## K3NbSe4 (I-43m)
DFT-PBE results
mean atomic volume: 34 Å³/atom

## Li2CoF4 (Cmmm)
DFT-PBE results
mean atomic volume: 11 Å³/atom

## Sr3Fe2O5Cl2 (I4/mmm)
r²SCAN+U results
mean atomic volume: 16 Å³/atom
measured: volume 15.40 Å³/atom (diffraction)

## rubidium yttrium sulfide (RbYS2) (P-6m2)
hybrid DFT (HSE06) results
mean atomic volume: 27 Å³/atom
measured: RbYS2 (R-3m): volume 26.95 Å³/atom (302 K, diffraction)

## NaGaTe2 (I4/mcm)
DFT (r2SCAN) results
mean atomic volume: 29 Å³/atom

## LiCrVF6 (P312)
DFT (r2SCAN) results
mean atomic volume: 11 Å³/atom

## cesium aluminum tin oxide (Cs2Al2Sn3O10) (C2/m)
DFT (r2SCAN) results
mean atomic volume: 13 Å³/atom

## intermetallic Li14Ba2Pt3 (R-3m)
DFT (r2SCAN) results
mean atomic volume: 20 Å³/atom

## potassium iron fluoride (K2Fe2F13) (P-1)
DFT (r2SCAN) results
mean atomic volume: 14 Å³/atom

## La4O4Se3 (Amm2), spin polarization neglected
r²SCAN+rVV10 results
mean atomic volume: 21 Å³/atom
measured: La4O4Se3 (Amm2): volume 21.19 Å³/atom (diffraction)

## ordered Na0.5Li0.5Ba (Pm-3m)
DFT (r2SCAN) results
mean atomic volume: 48 Å³/atom

## lithium magnesium aluminum hydride (LiMgAlH6) (P4_2nm)
DFT (r2SCAN) results
mean atomic volume: 9 Å³/atom

## barium neodymium ruthenium oxide (BaNdRu2O6) (P4/mmm)
DFT-PBE results
mean atomic volume: 13 Å³/atom

## Mn6Pt9Ga4 (C2/m)
DFT (r2SCAN) results
mean atomic volume: 15 Å³/atom

## potassium copper telluride (KCu2Te2) (I4/mmm)
r²SCAN+rVV10 results
mean atomic volume: 25 Å³/atom

## AlPO4 (aluminum phosphate) (C2/m)
r²SCAN+rVV10 results
mean atomic volume: 14 Å³/atom
measured: AlPO4 (P3121): volume 12.86 Å³/atom (diffraction)

## CaI2 (calcium iodide) (P-3m1)
vdW-DF-cx results
mean atomic volume: 40 Å³/atom

## intermetallic Ca3AuTl (I4mm)
DFT (r2SCAN) results
mean atomic volume: 29 Å³/atom

## Ba3SiTeS4 (Pnma)
HSEsol results
mean atomic volume: 30 Å³/atom

## Ti9O (Cm)
DFT-PBE results
mean atomic volume: 16 Å³/atom

## CaSO4 (calcium sulfate) (P-6m2)
DFT (r2SCAN) results
mean atomic volume: 14 Å³/atom
measured: CaSO4 (Cmcm): volume 12.76 Å³/atom (diffraction)

## sodium molybdenum palladium arsenide (Na2MoPdAs2) (P2_1/m)
DFT (r2SCAN) results
mean atomic volume: 20 Å³/atom

## lutetium gallium oxide (Lu3GaO6) (R3)
hybrid DFT (HSE06) results
mean atomic volume: 13 Å³/atom

## barium aluminum sulfide (Ba5Al16S29) (P1)
HSEsol results
mean atomic volume: 23 Å³/atom

## calcium tin iodide (CaSn2I6) (R-3m)
r²SCAN+rVV10 results
mean atomic volume: 41 Å³/atom

## SrNi5GeP2 (Cmcm)
DFT (r2SCAN) results
mean atomic volume: 14 Å³/atom

## silver barium holmium telluride (AgBaHoTe3) (Cmcm)
DFT-PBE results
mean atomic volume: 33 Å³/atom

## Cs3Ba2SbBr4 (R-3m)
r²SCAN+rVV10 results
mean atomic volume: 45 Å³/atom

## lithium calcium vanadium oxide (LiCaVO4) (I-4)
DFT (r2SCAN) results
mean atomic volume: 12 Å³/atom

## potassium cobalt iron sulfide (KCoFeS2) (I-4m2), spin polarization neglected
DFT (r2SCAN) results
mean atomic volume: 17 Å³/atom

## Ti2CSb2 (P63/mmc)
DFT-PBE results
mean atomic volume: 20 Å³/atom

## magnesium molybdenum oxide (Mg2MoO5) (I4_1/amd), spin polarization neglected
r²SCAN+U results
mean atomic volume: 13 Å³/atom